With PBE+D3(BJ), we obtain for a two-dimensional (2D) nanosheet of B4N3P [R-3m] (1-layer) a formation energy from the elements of -0.66 eV atom⁻¹. Calculations on InAlO3 [Imma] with SevenNet-0 (machine-learned potential) yield a Voigt–Reuss–Hill shear modulus of 87.50 GPa and a Young's modulus E in the Hill approximation of 225.4 GPa. Calculations on the (10-11) surface of Ag [R-3m] (d_slab = 12.3 Å) with DFT-PBEsol yield a mean density of states in a window of roughly ±0.2 eV centred on E_F of 0.283 states/eV per atom. Calculations on the (010) surface of TaNbP2 [Pmm2] (14.9 Å film) with DFT-PBEsol yield an E_vac − E_F of 4.77 eV. With HSE06@PBE, we obtain for In2GaAlN4 [P3m1] a theoretical max. energy gap near E_F of 1.187 eV and a theoretical HOMO-LUMO gap of 1.187 eV. Calculations on the (0001) surface of Hg3Li [P63/mmc] (d_slab = 7.2 Å) with DFT-PBE yield an E_vac − E_F of 3.84 eV. Calculations on the (010) surface of InAl4As4Sb [Imm2] (d_slab = 8.2 Å) with DFT-PBE yield an ionization potential of 4.85 eV. With HSEsol, we obtain for the (100) surface of TaVO5 [Pmn21] (3.8 Å film) an electron affinity of 4.39 eV. As measured, bulk SiC (3C, F-43m) has a smallest direct gap of 5.8 eV (X5v-X1c critical point transition, assigned with band calculation, reflectivity). Calculations on the (10-10) surface of 2H-SiC [P63mc] (slab thickness 16.1 Å, H-passivated) with HSE06@PBE yield a theoretical lowest direct band-gap energy E_dir of 3.895 eV. Calculations on Ag2As2S3Se3 [Cm] with DFT-r2SCAN (remark: doubtful) yield a conduction-band effective mass of 0.17 m_0. Calculations on the (110) surface of D1a MoNi4 (d_slab = 8.1 Å) with DFT (LDA) yield a mean density of states in a window of roughly ±0.2 eV centred on E_F of 1.200 states/eV per atom. Calculations on a (100) thin film of RuCo2 (~9 Å thick ({10-12} of the parent hexagonal lattice), outermost Co replaced by Rh) with DFT-PBEsol yield a mean distance to the closest neighbouring atom of 2.440 Å, a geometric thickness (center to center of the outermost atoms) of 7.929 Å and a distance from a substituent to the closest unsubstituted atom of the slab of 2.480 Å. With DFT-PBE, we obtain for a neutral Mg-on-Pr antisite defect in C15 Mg2Pr (24 atoms per supercell) an average outward movement of the atoms coordinating the defect site of -0.011 Å and a maximum change in position of a host atom of 0.012 Å. Calculations on the (11-20) surface of MgHgSe2 [R3m] (d_slab = 6.4 Å) with DFT-r2SCAN yield a mean distance to the closest neighbouring atom of 2.549 Å, a film thickness measured between the outermost atomic centers of 4.776 Å and a shortest interatomic distance of 2.512 Å. With PBE+D3(BJ), we obtain for a sheet of alpha-SnO [P4/nmm] (1 layer) a mean distance to the closest neighbouring atom of 2.251 Å, a geometric thickness (center to center of the outermost atoms) of 2.367 Å and a unit-cell parameter a of 3.829 Å. With DFT-PBE, we obtain for the (11-20) surface of SnPbSTe [R3m] (d_slab = 11.0 Å) an E_surf of 0.28 J/m². Experimentally, bulk ZnO (P63mc) has a band gap of 3.34 eV. Calculations on the (001) surface of rock-salt ZnO [Fm-3m] (d_slab = 6.4 Å) with DFT-PBEsol yield a theoretical electronic band gap of 0.71 eV. With MACE-MPA-0 (machine-learned potential), we obtain for a neutral Ga interstitial in zinc-blende GaAs [F-43m] (supercell size: 54 atoms, chemical potential limit: As-rich) an energy of formation of 2.89 eV. Measurements on MoCo2B4 (Immm) find a volume of 8.34 Å³/atom (diffraction). With DFT-PBEsol, we obtain for MoCo2B4 [Immm] a cell volume per atom of 8.1 Å³ per atom. With PBE0, we obtain for O-site N (next to 1 Si and 1 Ti) in TiSiO4 [P321] (4.17% N doping) (remark: doubtful) a theoretical max. energy gap near E_F of 2.638 eV. With DFT (LDA), we obtain for a (110) film of GaBi (about 9 Å thick) an ionization potential of 4.29 eV. Calculations on the (0001) surface of Co3Ru [P63/mmc] (6.0 Å film) with SevenNet-0 (machine-learned potential) yield an E_surf of 1.99 J/m². Calculations on the (101) surface of CuAl2-type Ta2Ni (d_slab = 3.8 Å) with PET-OMat-S (machine-learned potential) yield an E_surf of 2.67 J/m². With PET-OMat-S+D3(BJ) (machine-learned potential), we obtain for AlGaHfMoO8 [Cm] a maximum zone-centre vibrational frequency of the computational cell of 933.0 cm^-1. Calculations on Cu-site Ni in Co5Cu [P-62m] (25% Ni doping) with DFT-PBEsol yield a unit-cell parameter a of 4.260 Å, a cell length c of 3.989 Å, an average distance from the dopant site to its 12 nearest neighbors of 2.444 Å and a relative change in mean atomic volume of -0.401 %. With PBE+D3(BJ), we obtain for a (111) thin film of SrBi3 (~12 Å thick, outermost Bi replaced by Tl) an E_vac − E_F of 3.21 eV. Calculations on a two-dimensional (2D) nanosheet of HfSSe [P3m1] (5-layer slab) with DFT (LDA) yield a cleaving energy of 0.22 J/m². Calculations on Se-site P in rock-salt CaSe (1 of 16 replaced) with LAK yield a net spin magnetic moment per cell of 0.998 μ_B and a maximum atom-resolved spin moment of 0.264 μ_B. Calculations on a two-dimensional (2D) nanosheet of VSnSe4 [P2/m] (1-layer) with PBE+D3(BJ) yield a mean distance to the closest neighbouring atom of 2.545 Å, a geometric thickness (center to center of the outermost atoms) of 3.160 Å, a unit-cell parameter a of 3.501 Å and a cell length b of 6.591 Å. Calculations on the (111) surface of L12 Fe3Ga [Pm-3m] (d_slab = 6.2 Å) with DFT-PBEsol yield a mean density of states in a window of roughly ±0.2 eV centred on E_F of 1.183 states/eV per atom, a spin polarization near the Fermi level of -42.10 % and a maximum atom-resolved spin moment of 2.356 μ_B. Experimentally, Na3P (P63/mmc) has a = 4.98, c = 8.8 Å (Na3As type). With DFT-r2SCAN, we obtain for Na3As-type Na3P a unit-cell parameter a of 4.921 Å and a cell length c of 8.767 Å. With DFT-PBEsol, we obtain for Pd-site In in PdGa5 [I4/mcm] (1 of 4 replaced) (remark: doubtful) a mean density of states in a window of roughly ±0.4 eV centred on E_F of 0.295 states/eV per atom.